DFT results

When BaSrCa2Sb2O (space group #107) (biaxial ε∥ = -3.6%, (001) plane) is calculated with SevenNet-0 (machine-learned potential), the volume is 29 Å³ per atom.
We ran r2SCAN meta-GGA on wurtz-kesterite Ag2ZnSiS4 (-3% [001] uniaxial strain) and found that its volume is 21 Å³ per atom.
When Cu2In4SbAsTe4 (space group C222) is calculated with r2SCAN meta-GGA, the volume is 31 Å³ per atom.
When BiTeF (space group #156) (-0.8% [11-20] uniaxial strain) is calculated with DFT-LDA (remark: doubtful: it relaxed to a cell whose proportions differ from the given one's by over 8%), the volume is 23 Å³ per atom.
We ran WC on Sr2MgBN3 (space group #123) and found that its volume is 16 Å³ per atom.
We ran DFT (PBEsol) on VPd (space group #123) and found that its volume is 14 Å³ per atom.
When SnSi4Ge2C (space group #8) (biaxial ε∥ = -3%, (001) plane) is calculated with HISS, the volume is 18 Å³ per atom.
We ran DFT (PBEsol) on Ba2MgH6 (space group #164) and found that its volume is 13 Å³ per atom.
We ran DFT (PBEsol) on Sc3Ru2Ga (space group #123) and found that its volume is 17 Å³ per atom.
Measurements on unstrained TaS2 (Fmm2) find a volume of 35.06 Å³/atom (diffraction). When 3R-TaS2 (space group #160) (-3% [0001] uniaxial strain) is calculated with optB88-vdW, the volume is 19 Å³ per atom.
When NiAlGe (space group #216) (+2.4% [110] uniaxial strain) is calculated with HSEsol, the volume is 14 Å³ per atom.
When CdSn (space group #221) is calculated with DFT (PBEsol), the volume is 24 Å³ per atom.
When Cu2ZnPd (space group #225) is calculated with r2SCAN meta-GGA, the volume is 13 Å³ per atom.
We ran BLYP+D3(BJ) on ZnCdSSe (space group Cm) (+1% biaxial strain in the (001) plane) and found that its volume is 24 Å³ per atom.
We ran HSE06 hybrid DFT on MgZr3 (space group #139) (biaxial ε∥ = +0.75%, (001) plane) and found that its volume is 23 Å³ per atom.
When ordered Sc0.25Ga0.5Al0.25N (space group #25) (+1% [100] uniaxial strain) is calculated with r2SCAN meta-GGA, the volume is 12 Å³ per atom.
When Ga5N2As3 (space group #119) is calculated with PET-OMat-S (machine-learned potential), the volume is 18 Å³ per atom.
As measured, CuCrSe2 (R3m) has a volume of 18.89 Å³/atom (diffraction). We ran HSE06 hybrid DFT on CuCrSe2 (space group #160) and found that its volume is 19 Å³ per atom.
We ran r²SCAN+rVV10 on Ta2NiPdAl2 (space group C2/m) and found that its volume is 15 Å³ per atom.
When TiNiCuAl (space group #216) (at p = 8 GPa) is calculated with HSE06 hybrid DFT, the volume is 12 Å³ per atom.
We ran PET-OMat-S (machine-learned potential) on BiSbIn2S6 (space group #6) and found that its volume is 26 Å³ per atom.
We ran DFT (PBEsol) on CsAlSe2 (space group Ama2) and found that its volume is 37 Å³ per atom.
As measured, HgSe (F-43m) has a volume of 27.98 Å³/atom (diffraction). When cinnabar-type HgSe is calculated with r2SCAN meta-GGA, the volume is 28 Å³ per atom.
When Hf2WNi (space group #123) is calculated with DFT (PBEsol), the volume is 17 Å³ per atom.
When Ga2S2Se (space group #44) is calculated with PET-OMAD-S+D3(BJ) (machine-learned potential), the volume is 21 Å³ per atom.
We ran DFT (PBEsol) on Hf2Zr3NbN6 (space group #187) and found that its volume is 11 Å³ per atom.
We ran r²SCAN+rVV10 on SnGeSb2Se5 (space group #160) and found that its volume is 27 Å³ per atom.
When Hf2Zr3MoN6 (space group #189) is calculated with TM, the volume is 11 Å³ per atom.
We ran Stillinger-Weber (force field) on ordered ZnS0.2Te0.8 (space group #160) and found that its volume is 27 Å³ per atom.
When Y3SeS2 (space group P-3m1) is calculated with optB88-vdW, the volume is 22 Å³ per atom.
Measurements on HfO2 (P21/c) at ambient pressure find a volume of 11.53 Å³/atom (diffraction). When monoclinic HfO2 (at p = 6 GPa) is calculated with vdW-DF2, the volume is 12 Å³ per atom.
We ran PBEsol+D3(BJ) on CdZn2Se3 (space group P3m1) (at 1.5 GPa) and found that its volume is 23 Å³ per atom.